{"compound": "cubic perovskite lead metastannate", "space_group": "Pm-3m, #221", "method": "PET-MAD-S 1.6 (machine-learned potential)", "atomic volume [Å³ per atom]": 13.6, "observed": "PbSnO3 (Fd-3m): volume = 15.39 Å³/atom (diffraction)"}
{"compound": "lanthanum gallium oxide (LaGaO3)", "space_group": "Imma, #74", "system": "+1.5% uniaxial strain along [001]", "method": "MACE-MPA-0+D3(BJ) (machine-learned potential)", "atomic volume [Å³ per atom]": 12.0, "observed": "unstrained LaGaO3 (Pnma): volume = 11.78 Å³/atom (diffraction)"}